Computed values

At the rev-vdW-DF2 level, trigonal Sn2NbS6 [P-3m1, trigonal] (external pressure of 6 GPa) shows a volume of 19.3 Å3/atom.
According to DFT-PBE, C14 Al2Hf [P6_3/mmc, hexagonal] ((0001) biaxial strain, ε = +0.8%) has a volume of 17.6 Å3/atom.
According to DFT-PBE, hexagonal IrRu [P-6m2, hexagonal] has a lowest zone-center optical phonon frequency (negative if imaginary) of 163.7 cm^-1.
At the DFT-PBE level, monoclinic GeSiN2O [Cm, monoclinic] shows a lattice parameter a of 5.673 Å, a length of lattice vector b of 9.167 Å, a length of lattice vector c of 5.034 Å, a mass per unit volume of 3.672 g/cc, an average nearest-neighbor distance ⟨d_NN⟩ of 1.721 Å and an angle between the a and c axes of the conventional cell of 90.52 degrees.
According to RPBE, orthorhombic tridymite (silicon dioxide) [C222_1, orthorhombic] has an electron effective mass m* of 6.79 m0. In the lab, SiO2 (amorphous) shows an electron mass of 0.5 m_e (film, tunnelling effective mass, thermally grown thin oxide, Fowler-Nordheim tunnelling).
At the HSE06@PBE level, h-magnesia (uniaxial strain ε = +0.75% along [0001]) shows a calculated E_g of 4.83 eV. In the lab, unstrained MgO (Fm-3m) shows a band gap of 7.6 eV.
According to PBE+D3(BJ), monoclinic InSb3Se3Te3 [Cm, monoclinic] (remark: doubtful: the gap is so narrow that the bands may be crossed or inverted) has a calculated minimum direct band gap of 0.543 eV.
According to DFT-PBEsol, orthorhombic GaCu3Ni3Ta [Pmmm, orthorhombic] (external pressure of 12 GPa) has a lattice parameter a of 3.622 Å, a length of lattice vector b of 3.777 Å, a length of lattice vector c of 6.650 Å, a mass per unit volume of 11.27 g/cc, an average nearest-neighbor distance ⟨d_NN⟩ of 2.441 Å and a smallest first-neighbour distance of tantalum of 2.486 Å.
At the PBE0@PBE level, monoclinic Si3GeO8 [C2, monoclinic] ([010]–[001] shear strain: +2.25%) shows a calculated minimum direct band gap of 7.502 eV.
According to r2SCAN+D3(BJ), SbF5 [P63/mmc] (remark: doubtful) has a volume of 15.7 Å3/atom.
According to DFT-PBEsol, NaGe3P3 [Pmc21] has a directionally averaged hole effective mass (harmonic mean) of 0.561 m0.
At the MS2 level, m-hafnia (remark: doubtful: it includes the strain energy of another functional's geometry) shows a total energy relative to the CaF₂-type structure of -81.53 meV/atom.
According to HSEsol, tetragonal Al2BiLaO6 [P4_2/mcm, tetragonal] (remark: doubtful: the step to a band edge, which was taken from another method's bands, may not hold here) has a calculated E_g of 4.19 eV.
At the DFT (LDA) level, Pb2ZrTiO6 [Amm2] (remark: doubtful: it includes the strain energy of another functional's geometry) shows a formation energy from the elements of -2.67 eV/atom.
At the PBE+D3 level, trigonal AlGaNAs [P3m1, trigonal] ((0001) biaxial strain, ε = -1%) shows a ⟨v_F⟩ of 3.837 10⁵ m/s, an E_strain of 1.969 meV/atom and an average in-plane stress (σ_xx + σ_yy)/2 (tensile > 0) of -1.858 GPa.
According to DFT-PBE, α-CsCl [Pm-3m] (+1% biaxial strain in the (001) plane) (remark: without LO-TO splitting) has a highest optical phonon frequency at Γ of 71 cm^-1. As measured, CsCl (Pm-3m) has a highest zone-centre phonon of 101 cm⁻¹ (film, far-infrared transmission).